Simulation summary

Compound	Space group	System	Functional	CBM depth below vacuum [eV]	measured
(110)-oriented cubic GaP surface	-	5.8 Å film	RPBE	4.7	electron affinity = 3.74 eV ((110) face, photoemission ionisation energy less the band gap)
ordered In<sub>0.5</sub>Ga<sub>0.5</sub>S<sub>0.5</sub>Se<sub>0.5</sub>	R3m, no. 160	freestanding sheet, 2 layers	DFT-HSE06	4.3	-